Crystal; Symmetry; observed; Theory; Mean atomic volume [Å³ per atom]
Mn2ZnC; P63/mmc; -; MACE-MPA-0 (machine-learned potential); 11.0
ZrTiTa3Si4; P21; -; HSE12s; 15.9
monoclinic CuNCO; P21/m; -; vdW-DF; 14.6
rhombohedral K4BeP2; R-3m; volume = 32.36 Å³/atom (diffraction); hybrid DFT (HSE06); 32.3
HfFeNi4; R3m; -; PET-OMat-S (machine-learned potential); 12.6
triclinic Zr3TiTa6Si8; P1; -; hybrid DFT (HSE06); 16.2
hexagonal Hf3Cu4SiGe; P-6; -; r2SCAN-L; 15.3
monoclinic Li2SnS3; Cc; Li2SnS3 (C2/c): volume = 18.06 Å³/atom (296 K, diffraction); DFT-PBEsol; 21.8
Sn2GeS2Se4; C2/m; -; HSE06+D3; 24.4
tetragonal Ga2Al3As3Sb2; I-4m2; -; PET-OMat-S+D3(BJ) (machine-learned potential); 25.3
rhombohedral Hf2GaN; R-3m; -; DFT (r2SCAN); 15.4
Zr4Zn2ON; Amm2; -; hybrid DFT (HSE06); 15.5